Comparing methods with experiment: Debye temperature

### cubic ReO3 (Pm-3m)
| source | value | notes |
|---|---|---|
| r²SCAN | 598.3 K | calculated |
| r2SCAN+SOC | 606.2 K | calculated |
| PBE | 586.1 K | calculated |
| PBEsol | 590.9 K | calculated |
| SG4 | 594.1 K | calculated |
| measured | 460 K | ReO3 type, calorimetric, from low-temperature specific heat |
| measured | 576.1 K | cubic, single crystal, 293 K, from elastic constants, from Hill average of single-crystal elastic constants, resonance |

### MgMn6Sn6 (P6/mmm)
| source | value | notes |
|---|---|---|
| r²SCAN | 303 K | calculated |
| measured | 313 K | single crystal, calorimetric, T^3 term of the heat capacity |

### AgLa (Pm-3m)
| source | value | notes |
|---|---|---|
| CHGNet 0.3.0 (machine-learned potential) | 100.7 K | calculated |
| PBE | 152 K | calculated |
| PBEsol | 152.2 K | calculated |
| PET-OMat-S (machine-learned potential) | 177.5 K | calculated |
| r²SCAN | 167.5 K | calculated |
| measured | 125 K | cubic, calorimetric |

### orthorhombic I (Cmce)
| source | value | notes |
|---|---|---|
| rev-vdW-DF2 | 117 K | calculated |
| PBE0 | 77 K | calculated |
| r2SCANh | 102 K | calculated |
| LDA | 128 K | calculated |
| r²SCAN | 92.8 K | calculated |
| measured | 106 K | calorimetric, heat capacity Debye fit |

### LiI (Fm-3m)
| source | value | notes |
|---|---|---|
| r²SCAN | 201.9 K | calculated |
| PBEsol | 208.5 K | calculated |
| PBE | 191.8 K | calculated |
| MACE-MPA-0 (machine-learned potential) | 189.8 K | calculated |
| LDA | 220.6 K | calculated |
| measured | 200 K | from the low-temperature heat capacity |

### CaMgSi2O6 (C2/c)
| source | value | notes |
|---|---|---|
| r²SCAN | 561 K | calculated |
| measured | 662 K | 298 K, from elastic constants |
| measured | 668 K | single crystal, from elastic constants, mean sound speed from measured single-crystal elastic constants |

### bcc Ba
| source | value | notes |
|---|---|---|
| HSEsol | 106 K | calculated |
| LDA | 103 K | calculated |
| vdW-DF-cx | 103 K | calculated |
| r²SCAN | 107.6 K | calculated |
| PBE0 | 100 K | calculated |
| measured | 110 K | compiled low-temperature limit |
| measured | 110.5 K | calorimetric, T^3 term of the low-temperature heat capacity |

### forsterite (Mg2SiO4) (Pnma)
| source | value | notes |
|---|---|---|
| r²SCAN | 772 K | calculated |
| measured | 763 K | forsterite |
| measured | 760 K | 298 K, from elastic constants, sound velocities |
| measured | 757 K | forsterite, from elastic constants, from room-temperature mean sound velocity |

### chlorargyrite (AgCl)
| source | value | notes |
|---|---|---|
| LDA | 150.7 K | calculated |
| PBE0 | 150 K | calculated |
| HSE06 | 148 K | calculated |
| PBE | 136 K | calculated |
| r²SCAN | 147 K | calculated |
| measured | 180 K | - |
| measured | 183 K | 298 K, calorimetric, room temperature fit |

### FeO (Fm-3m)
| source | value | notes |
|---|---|---|
| r2SCAN+U | 469 K | calculated |
| LDA | 547 K | calculated |
| measured | 494 K | rock salt, 298 K, from elastic constants, nonstoichiometric Fe(1-x)O, velocity of sound |
| measured | 493 K | 298 K, from elastic constants |

### LaNi9Si4 (I4/mcm)
| source | value | notes |
|---|---|---|
| r²SCAN | 442 K | calculated |
| measured | 400 K | tetragonal ordered variant of NaZn13 type, calorimetric, relaxation calorimetry |

### La3Pt3Bi4 (I-43d)
| source | value | notes |
|---|---|---|
| r2SCAN+rVV10 | 169 K | calculated |
| measured | 175 K | cubic I-43d, calorimetric, specific heat |

### cubic CeO2
| source | value | notes |
|---|---|---|
| r2SCAN+rVV10 | 473.4 K | calculated |
| LDA | 488.1 K | calculated |
| PBE | 429.5 K | calculated |
| HSE06 | 477.9 K | calculated |
| PBEsol | 470.6 K | calculated |
| measured | 455 K | polycrystal, calorimetric, T^3 term of the heat capacity below 10 K |

### spinel ZnFe2O4 (Fd-3m)
| source | value | notes |
|---|---|---|
| r2SCAN+U | 568 K | calculated |
| measured | 518.8 K | single crystal, from elastic constants, from ultrasonic elastic constants of Watanabe et al. |
| measured | 565.6 K | from elastic constants, from ultrasonic elastic constants of Li et al. |

### dhcp La (P63/mmc)
| source | value | notes |
|---|---|---|
| PBEsol | 169.4 K | calculated |
| r²SCAN | 147.8 K | calculated |
| measured | 142 K | low-temperature value |

### Ni2NbAl (Fm-3m)
| source | value | notes |
|---|---|---|
| PBEsol | 391.1 K | calculated |
| r²SCAN | 405 K | calculated |
| measured | 300 K | calorimetric, low-temperature specific heat |
| measured | 280 K | Heusler |